Computed values

AlNbO4 [P2/c, monoclinic], under biaxial strain of +1% in the (100) plane / GW (G₀W₀@PBEsol) / calculated lowest direct bandgap 5.021 eV
SnSi2O6 [Ima2, orthorhombic] / HISS / calculated lowest direct bandgap 6.532 eV
rock-salt GeSe [Fm-3m] / PBEsol0 (remark: doubtful: the k-points may have missed a band edge, or a crossing of bands) / calculated lowest direct bandgap 0.776 eV; vs expt.: GeSe (orthorhombic layered, Pnma): smallest direct gap = 1.21 eV (300 K, photoreflectance)
Li2MgGeSe3S [P1, triclinic] / B3LYP / calculated lowest direct bandgap 3.459 eV
Te2Se [P63mc, hexagonal], +3% strain along the [1-100] axis, no transverse cell relaxation / DSH / calculated lowest direct bandgap 0.856 eV
Ga4Se3S [P63mc, hexagonal], +2.4% equibiaxial strain in (0001), other strain components zero / rev-vdW-DF2 / calculated lowest direct bandgap 0.538 eV
Au2CdZn3AlGaS8 [P1, triclinic] / PBEsol+U / calculated lowest direct bandgap 1.254 eV
KScZr2O6 [Imm2, orthorhombic] / r²SCAN-L / calculated lowest direct bandgap 3.905 eV